Calculated properties

Formula & Symmetry & Case & Method & Volume [Å³ per atom] & experimental value \\
\hline
weberite-type La$_3$NbO$_7$ & No. 62 & +2.4% isotropic strain within the (100) plane & DFT (PBEsol) & 15.2 & unstrained La3NbO7 (Pnma): volume = 14.94 Å³/atom (diffraction) \\
tetragonal Ti$_2$WHf$_3$ & No. 123 & - & r2SCAN meta-GGA & 19.5 & - \\
orthorhombic Ni$_3$Cu$_3$Sn$_2$ & No. 47 & - & DFT (PBEsol) & 13.0 & - \\
orthorhombic CuRhAl$_4$ & No. 65 & - & DFT (PBEsol) & 14.1 & - \\
cubic Cu$_3$Ga & No. 225 & - & DFT (PBEsol) & 12.0 & - \\
3R-NbS$_2$ & - & at p = 4 GPa & GFN1-xTB (tight binding) & 15.1 & - \\
rhombohedral AuSn$_2$Bi & No. 166 & - & PET-OMat-S (machine-learned potential) & 28.6 & - \\
tetragonal Ba$_2$Sr$_4$TiO$_8$ & No. 139 & - & r2SCAN meta-GGA & 18.1 & - \\
monoclinic WIr$_2$ & No. 12 & - & MACE-MPA-0 (machine-learned potential) & 14.9 & - \\
B8 AlAs & - & +1% isotropic strain within the (0001) plane & DFT (PBEsol) & 18.3 & unstrained AlAs (F-43m): volume = 22.67 Å³/atom (diffraction) \\
monoclinic W$_2$N$_3$Br$_3$ & No. 6 & - & rev-vdW-DF2 & 19.2 & - \\
trigonal Cd$_3$PrBi$_2$ & No. 164 & - & MACE-MPA-0 (machine-learned potential) & 28.1 & - \\
orthorhombic Sc$_6$CrIr$_5$ & No. 71 & at p = 1.5 GPa & DFT (PBEsol) & 16.3 & - \\
YPd2Zn & R-3m & - & rMS-RPBEl & 18.8 & - \\
tetragonal CaMgZnSi$_2$ & No. 119 & - & DFT (PBEsol) & 19.1 & - \\
Hf2Cu2GaSiAs2 & P-4m2 & - & HSE06 hybrid DFT & 16.2 & - \\
monoclinic Hf$_2$S$_2$SeTe & No. 8 & at p = 4 GPa & rev-vdW-DF2 & 22.7 & - \\
4H-SnS$_2$ & - & -1% strain applied along the [11$\bar{2}$0] axis & r2SCAN+D3(BJ) & 22.9 & - \\
monoclinic FeNb$_2$S$_6$ & No. 8 & Cm ordered phase, 56% dissimilar pairs & r2SCAN+D3(BJ) & 18.3 & - \\
orthorhombic V$_5$P$_6$ & No. 65 & - & DFT (PBEsol) & 12.8 & - \\
La2IrIn8 & P4/mmm & - & DFT (PBEsol) & 24.4 & volume = 24.79 Å³/atom (293 K, diffraction) \\
rhombohedral H$_4$MnSb$_3$NS$_6$ & No. 146 & - & r2SCAN meta-GGA & 19.9 & - \\
Pu2O3 & P-3m1 & - & LDA+U & 14.1 & volume = 15.10 Å³/atom (diffraction) \\
tetragonal Mg$_3$CoAu$_2$ & No. 123 & - & r2SCAN meta-GGA & 16.0 & - \\